Calculated properties

Within PBEsol, SrCa3Ni4(SO4)8 (space group C2) is found to have a maximum local magnetic moment of 1.58 μ_B, a magnetization of 0.00 T and a ferromagnetic stabilization energy relative to the lowest competing magnetic order of -9 meV per magnetic atom.
Within r²SCAN+rVV10, a (21-30)-oriented K₆CdO₄ surface (space group P6₃mc, hexagonal) is found to have a surface energy σ of 0.45 J m⁻².
Na6MgAl4Si13O36 (space group C2) was studied in r2SCAN, where its formation enthalpy equals -2.96 eV/atom.
Within a hydrogen-like model (on r²SCAN's band mass), interstitial Al in Zn2SiO4 (space group Pbca) (remark: a hydrogen-like estimate) is found to have a depth of the donor charge transition level from the CBM of 0.08 eV.
Within r²SCAN+rVV10, against HSE06's band edges, interstitial Ga (Gaᵢ) in Sn(SCN)F (space group Pnma, orthorhombic) is found to have a depth of the donor charge transition level from the CBM of 1.20 eV, an acceptor ionisation energy (EA − EV) of 2.36 eV and a deepest defect energy level (above the VBM or below the CBM, whichever is closer) of 1.20 eV.
ThUCu₄Si₄ (space group P4/mmm, tetragonal) was studied in r2SCAN (remark: the magnetic order is undecided), where its net magnetization equals 0.00 μB/atom.
Within r2SCAN, Mg₄Ag₅In (space group R-3m, rhombohedral) is found to have a crystallographic density Dx of 6.81 g/cm3, an energy above the convex hull of competing phases of 0 meV per atom, a crystal binding energy relative to isolated atoms of 2.55 eV/atom and a N(EF) of 0.24 per eV per atom.
Within r2SCAN, K2SrTa2O7 (space group I4/mmm) is found to have a crystallographic density Dx of 6.16 g/cm3, an energy above the convex hull of competing phases of -44 meV per atom and a crystal binding energy relative to isolated atoms of 6.26 eV/atom.
Within r²SCAN+rVV10, PbO (space group Pmn2₁, orthorhombic) is found to have a volume of 18.8 Å³/atom. In the lab, PbO (P4/nmm) shows a volume of 19.83 Å³/atom (295 K, diffraction).
Within r²SCAN+rVV10, Pd₂Sb₃Te (space group P-3m1, trigonal) is found to have a crystallographic density Dx of 8.27 g/cm3, an energy above the convex hull of competing phases of 108 meV per atom, a crystal binding energy relative to isolated atoms of 3.56 eV/atom and a N(EF) of 0.48 per eV per atom.
Within r2SCAN, the (102) surface of Sr16Ru15O48 (space group P-1) is found to have a surface energy σ of 1.21 J m⁻².
Within HSE06, La₇Co₂In₃ (space group Cmmm, orthorhombic) is found to have a calculated band gap of 0.00 eV.